Calculated properties

| compound | symmetry | system | method | remark | result | lab value |
|---|---|---|---|---|---|---|
| HfO₂ | Pbcn | ε_[001] = -0.75%, uniaxial | GW (G0W0@r²SCAN) | - | computed E_g 6.8 eV | unstrained HfO2 (monoclinic, P21/c): band gap = 5.7 eV |
| WRu4Al3 | I4/mmm | - | WC | - | computed E_g 0.0 eV | - |
| CaAlCuS₃ | Cmcm | - | BEEF-vdW | - | volume 18 Å³ per atom | - |
| Si₅Se₅S | Cm | keeping the Ge₅Se₅S lattice | HSE06 | - | near-Fermi-level density of states (DOS, window half-width ≈ 0.4 eV) 0.275 states/eV per atom | - |
| SrPbCl₆ | R-3 | - | r²SCAN | - | bulk modulus 9 GPa | - |
| Nb3Ir | Pm-3n | +1.2% biaxial strain in the (111) plane | r²SCAN | - | computed E_g 0.0 eV | unstrained Nb3Ir (Pm-3n): band gap = 0 eV (a metal, no gap) |
| AgInTe2 | Pna21 | - | rVV10 | doubtful: the gap is so narrow that the bands may be crossed or inverted | computed E_g 0.1 eV | AgInTe2 (I-42d): band gap = 0.96 eV |
| Ti₂MoWAg₆Al₆ | Fmmm | ε_[010] = -2.4%, uniaxial | EAM (force field) | - | strain energy 1.338 meV atom⁻¹; axial stress under uniaxial loading (tensile positive) -1.018 GPa | - |
| In₂GeCl₆ | P-3m1 | - | rev-vdW-DF2 | - | volume 26 Å³ per atom | - |
| V₈Ge | I4/mmm | keeping the Mn₈Ge lattice | r²SCAN | - | mean nearest-neighbour (NN) spacing 2.419 Å; average distance from the V site to its 12 nearest neighbors 2.490 Å | - |
| In2GaB2N5 | R3m | - | LAK | - | reciprocal of the direction-averaged inverse hole effective mass 0.529 mₑ | - |
| CoN | P-6m2 | - | WC | - | computed E_g 0.0 eV | - |
| CaYCu₂Sn₂ | P-3m1 | - | AM05 | - | ΔH_f -0.5 eV per atom | - |
| PbHfSiO5 | C2/c | - | PBEsol | - | volume 14 Å³ per atom | - |
| TiVCu | Cmmm | - | PBEsol | - | lowest ω_opt(Γ) (< 0 if imaginary) 121.6 1/cm | - |
| NpSe | Fm-3m | - | LDA+SOC | - | total magnetic moment per atom 1.5 Bohr magnetons per atom | - |
| PbSiGe₂ | Pmm2 | (001) biaxial strain, ε_∥ = +1.5%, ε_⊥ = 0 | r²SCAN | - | mean nearest-neighbour (NN) spacing 2.542 Å; shortest bond length from Si to its first coordination sphere 2.485 Å; first-shell Si bond distance (max.) 2.673 Å | - |
| CsMg₃ZnPAs₂ | Pmm2 | - | HSE06 | - | computed smallest direct gap 1.779 eV; reciprocal of the direction-averaged inverse hole effective mass 0.440 mₑ; median optical transition energy 4.764 eV | - |
| B2 TiPd | Pm-3m | at 5 GPa | MEAM (force field) | - | volume 15 Å³ per atom | TiPd (Pm-3m) at ambient pressure: volume = 16.08 Å³/atom (diffraction) |
| Na₂RuBr₆ | R-3 | keeping the Ag₂RuBr₆ lattice | r²SCAN+rVV10 | - | computed E_g 0.0 eV | - |
| rhombohedral ErOF | - | - | DD-r²SCANH | - | computed E_g 7.0 eV | - |
| Y₃C₂ | R-3m | - | HSE06 | - | lowest ω_opt(Γ) (< 0 if imaginary) 81.84 1/cm | - |
| AgC₆F₅ | Cmcm | [001]–[100] shear strain: +1.12% | G0W0+BSE | doubtful: the k-points may have missed a band edge, or a crossing of bands | binding energy E_b of the lowest-energy direct exciton 1.359 eV | - |
| In₂SeS | P2₁/m | - | r²SCANh | - | computed smallest direct gap 1.499 eV | - |